{"formula": "Zr3GeO8", "sg": "I-42m", "measured": "volume = 10.91 Å³/atom (diffraction)", "xc": "SevenNet-l3i5+D3(BJ) (machine-learned potential)", "average volume per atom [Å3/atom]": 11.2}
{"formula": "ordered Ba0.5Sr0.5TiO3", "sg": "P4/mmm", "xc": "DFT-PBE", "average volume per atom [Å3/atom]": 12.6}
{"formula": "Cs2RbBiF6", "sg": "Fm-3m", "measured": "volume = 22.96 Å³/atom (diffraction)", "xc": "DFT-PBE", "average volume per atom [Å3/atom]": 24.8}
{"formula": "CdZn2Te3", "sg": "I-4m2", "xc": "DFT-PBEsol", "average volume per atom [Å3/atom]": 29.9}
{"formula": "GeSi2O6", "sg": "C222", "xc": "DFT-PBE", "average volume per atom [Å3/atom]": 14.9}
{"formula": "Sc3BN4", "sg": "I4/mmm", "xc": "DFT-PBE", "average volume per atom [Å3/atom]": 10.6}
{"formula": "WSbO4", "sg": "I41/a", "xc": "PET-OMat-S (machine-learned potential)", "average volume per atom [Å3/atom]": 13.1}
{"formula": "ordered Mg0.4Zn0.6O", "sg": "R3m", "xc": "DFT-PBEsol", "average volume per atom [Å3/atom]": 11.9}
{"formula": "EuSiSb2", "sg": "P3m1", "xc": "DFT-PBEsol", "average volume per atom [Å3/atom]": 31.0}
{"formula": "B2 MnPd", "sg": "Pm-3m", "measured": "volume = 15.63 Å³/atom (diffraction)", "xc": "DFT-PBE", "average volume per atom [Å3/atom]": 15.0}
{"formula": "SiC7", "sg": "P-43m", "case": "biaxially strained by +1.6% in the (001) plane", "xc": "MEAM (force field)", "average volume per atom [Å3/atom]": 6.1}
{"formula": "InAgCu2", "sg": "P-3m1", "xc": "SCAN", "average volume per atom [Å3/atom]": 15.9}